First-principles data

crystal  space group  case  method  remark  result  experiment
Mg4O8SiSn  No. 156  +1.5% [0001] uniaxial strain  GGA-PBEsol  -  min. optical phonon freq. at Γ (imag. as negative) 90.80 cm⁻¹; average ε∞ 3.260; direction-averaged n(0) 1.806; ne − no 0.071  -
BiSbSe2  No. 156  -  vdW-DF-cx  doubtful: it includes the strain energy of another functional's geometry  formation energy per atom -0.32 eV per atom  -
GeNi3Si3Ta  No. 6  (001)-plane biaxial strain: -0.75%  PET-OMat-S (machine-learned potential)  -  volume per atom 13.5 A^3/atom  -
GaAl2P3  P3m1  -  GFN1-xTB (tight binding)  -  volume per atom 21.8 A^3/atom  -
CN2Nb2Ta  No. 156  (0001)-plane biaxial strain: +1.5%  GGA-PBEsol  -  electronic DOS in a window of about ±0.2 eV centered on the Fermi energy 0.411 states/eV per atom; elastic strain energy 10.74 meV per atom; mean in-plane normal stress in the tension-positive convention 10.54 GPa  -
ordered NiGe0.25Si0.75  No. 6  at 8 gigapascals  GGA-PBE  -  a 5.182 Å; b-axis lattice constant 3.328 Å; lattice constant c 5.583 Å; density 6.754 g cm⁻³; average nearest-neighbor distance ⟨dNN⟩ 2.278 Å; minimum distance from Si to its nearest neighbors 2.258 Å  -
HfSe2  -  2D form  GGA-PBE  -  mean 2D Young's modulus 66.24 N/m  -
Ba2O6RuSc  No. 166  in the unit cell of Ba2LaRuO6  GGA-PBEsol  doubtful: the gap is so narrow that the bands may be crossed or inverted  calculated band gap 0.04 eV  -
hcp Tb  P63/mmc  -  GGA-PBEsol  -  volume per atom 29.1 A^3/atom  volume 31.97 Å³/atom (diffraction)
AuCoSn8  No. 21  -  GGA-PBEsol  -  longest Sn–X distance (X = first-shell neighbor) 3.208 Å  -
Ta2Se5  Pmm2  -  GGA-PBE  doubtful: it includes the strain energy of another functional's geometry  formation energy per atom -0.36 eV per atom  -
InS2Se2Ta  No. 6  -  r2SCAN+D3(BJ)  -  volume per atom 24.2 A^3/atom  -
cubic NdNiO3  -  -  GGA-PBE  -  density 7.665 g cm⁻³; average nearest-neighbor distance ⟨dNN⟩ 2.051 Å; a 3.788 Å; ⟨dNN⟩ (Ni site, 6-fold coordination) 1.894 Å  -
hcp Zn  -  at 5 gigapascals  SCAN  doubtful  mean carrier speed at the Fermi energy 15.49 10⁵ m/s  -
rock-salt GeS  Fm-3m  -  r2SCAN+rVV10  -  volume per atom 19.4 A^3/atom  GeS (Pnma): volume 20.54 Å³/atom (diffraction)
O8Si3Ti  No. 5  -  r²SCAN  doubtful: it includes the strain energy of another functional's geometry  formation energy per atom -3.07 eV per atom  -